Computed values

r²SCAN run on rhombohedral LaNi₂Si (R-3m) finished: lattice constant a = 3.987 Å, lattice constant c = 15.10 Å [lab value: a = 4.026, c = 15.066 Å (SrCu2Ga type, rhombohedral, single crystal, 300 K, hexagonal setting, single-crystal XRD)]
PBE+D3(BJ) run on trigonal ordered Al₀.₅In₀.₅N (P3m1), O-for-N substitution (site 2 of 6), 1 out of 24 finished: lattice constant a = 3.046 Å, lattice constant c = 16.07 Å, doped-site bond distance d_avg, averaged over the 6 nearest neighbours = 2.274 Å, relative variation of the volume per atom = 0.643 %
GGA-PBEsol run on orthorhombic NbB₂ (Cmmm) finished: lattice constant a = 3.095 Å, lattice constant b = 5.357 Å, lattice constant c = 3.284 Å, density = 6.986 g/cm^3, avg. NN distance r_NN = 1.999 Å, average distance from Nb to its 12 nearest neighbors = 2.426 Å [lab value: NbB2 (hexagonal, P6/mmm): density = 6.97 g/cm³]
r²SCAN run on trigonal Pb₃SSeTe (P3m1) finished: lattice constant a = 8.808 Å, lattice constant c = 10.78 Å
r²SCAN run on rhombohedral Au₅Sn (R32), Cu-for-Au substitution (next to 9 Au and 3 Sn), doped with 5% copper finished: lattice constant a = 5.087 Å, lattice constant c = 14.61 Å, doped-site bond distance d_avg, averaged over the 12 nearest neighbours = 2.896 Å, relative variation of the volume per atom = -1.223 %
r²SCAN run on monoclinic TaPO₅ (C2/c) finished: lattice constant a = 7.451 Å, lattice constant b = 7.375 Å, lattice constant c = 7.422 Å
GGA-PBEsol run on cuprite (Cu₂O), N-for-O substitution, 1 out of 8 finished: lattice constant a = 4.216 Å, doped-site bond distance d_avg, averaged over the 4 nearest neighbours = 1.789 Å, relative variation of the volume per atom = -0.542 %
GGA-PBE run on trigonal ordered Sn₀.₂₅Si₀.₇₅C (P3m1), Sc-for-Sn substitution, +1.5% biaxial strain in the (0001) plane (indexed on the ordered cell), 1 in 4 finished: lattice constant a = 3.265 Å, lattice constant c = 10.66 Å, doped-site bond distance d_avg, averaged over the 4 nearest neighbours = 2.154 Å, relative variation of the volume per atom = 0.680 %
GGA-PBE run on orthorhombic BaTiO₃, vanadium-for-Ti substitution, 1 out of 6 finished: lattice constant a = 3.993 Å, lattice constant b = 5.785 Å, lattice constant c = 5.817 Å, doped-site bond distance d_avg, averaged over the 4 nearest neighbours = 1.915 Å, relative variation of the volume per atom = -0.864 %
PBE+D3(BJ) run on trigonal ordered W₀.₂₅Mo₀.₇₅S₀.₂₅Se₁.₇₅ (P3m1), Bi-for-Se substitution (site 1 of 7), 1 out of 21 finished: lattice constant a = 3.259 Å, lattice constant c = 25.68 Å, doped-site bond distance d_avg, averaged over the 3 nearest neighbours = 2.882 Å, relative variation of the volume per atom = 1.241 %
r²SCAN run on orthorhombic Nb₂CN (Imm2), B-for-C substitution, doped with 25% boron finished: lattice constant a = 3.017 Å, lattice constant b = 5.739 Å, lattice constant c = 5.237 Å, doped-site bond distance d_avg, averaged over the 6 nearest neighbours = 2.273 Å, relative variation of the volume per atom = 1.401 %
GGA-PBEsol run on rhombohedral ordered Cd₀.₅Zn₀.₅Se₀.₅Te₀.₅ (R3m) finished: lattice constant a = 4.289 Å, lattice constant c = 20.98 Å, density = 5.728 g/cm^3, avg. NN distance r_NN = 2.533 Å, average distance from Te to its 4 nearest neighbors = 2.666 Å